Calculated properties

* GaAlO₃ in #155, under biaxial strain of -2% in the (0001) plane: GGA-PBEsol (0001) out-of-plane strain 1.319 %
* Li2F in P-3m1, -0.8% uniaxial strain along [11-20]: GGA-PBE (remark: doubtful) N(E) within ~0.2 eV of EF 0.135 states/eV per atom
* CsCl-type RbBr, uniaxial strain ε = +0.75% along [110]: SevenNet-l3i5+D3(BJ) (machine-learned potential) V/N 34.9 Å³/atom [experimental value: unstrained RbBr (Fm-3m): volume 40.65 Å³/atom (diffraction)]
* PdPt₂Co₃O₆ in #12, under biaxial strain of -2.4% in the (001) plane: GGA-PBEsol d_max from Pt to its first coordination shell 1.989 Å, (001) out-of-plane strain 1.347 %
* InAlPAs in R3m, -2% biaxial strain in the (0001) plane: GFN1-xTB (tight binding) V/N 23.1 Å³/atom
* Sn3Sb4 in P63/m: DFT-LDA V/N 36.9 Å³/atom
* In₂Sc₃Al₃N₈ in #8, in the In₂Ga₃Al₃N₈ lattice: GGA-PBE ⟨dNN⟩ 1.940 Å, average of the 4 shortest interatomic distances from the Sc site 2.032 Å
* HfO₂ in #137: GGA-PBE ρ_calc 10.38 g/cm^3, unit cell dimension a 3.589 Å, lattice parameter c 5.229 Å [experimental value: HfO2 (phase not stated): density 10.2 g/cm³]
* LiCaSb in #129, +3% biaxial strain parallel to (001), zero out-of-plane strain: GGA-PBEsol frequency of the lowest Γ-point optical mode (negative values denote imaginary frequencies) 76.27 cm⁻¹
* Nb₃Tl in #223: GGA-PBEsol N(E) within ~0.2 eV of EF 1.452 states/eV per atom
* MnCuTe₂ in #123: GGA-PBEsol (remark: doubtful) N(E) within ~0.2 eV of EF 0.535 states/eV per atom, mean Fermi speed 6.469 10⁵ m/s
* Mo4SeS7 in Cm, +0.75% biaxial strain in the (001) plane: PBE+D3(BJ) direction-averaged hole mass mh (harmonic mean) 0.765 mₑ, total energy per atom referenced to zero strain 0.698 meV/atom, average in-plane stress (σxx + σyy)/2 (tensile > 0) 1.046 GPa
* TiOHCl in #25: GGA-PBEsol N(E) within ~0.2 eV of EF 0.420 states/eV per atom, mean Fermi speed 2.231 10⁵ m/s, spin polarization near the Fermi level -4.19 %, maximum local spin moment 0.782 μB
* rutile (TiO₂): GW (G₀W₀@PBEsol) computed lowest direct bandgap 3.357 eV [experimental value: smallest direct gap 3.2 eV (rutile)]
* InGa in #221: GGA-PBEsol V/N 22.0 Å³/atom
* CsCl-type CuZr, uniaxial strain ε = -1% along [110]: GGA-PBEsol N(E) within ~0.2 eV of EF 1.359 states/eV per atom, mean Fermi speed 2.980 10⁵ m/s, total energy per atom referenced to zero strain 0.479 meV/atom, σ_uniaxial (tensile > 0) -0.746 GPa